First-principles data

FeSn2 [I4/mcm] was studied in PBEsol (remark: not the ground state), where its mean atomic volume equals 18.1 A^3/atom. In the lab, it shows a volume of 18.97 Å³/atom (diffraction). Within r2SCAN, Bi substituting for Te (next to 1 Cd and 3 Zn) in Cd2Zn2S3Te [P3m1] (1 in 6) is found to have a lattice parameter a of 4.077 Å, a unit cell dimension c of 27.34 Å, a mean dopant–neighbour distance over the 4 closest atoms of 2.663 Å and a volume change per atom of 0.011 %.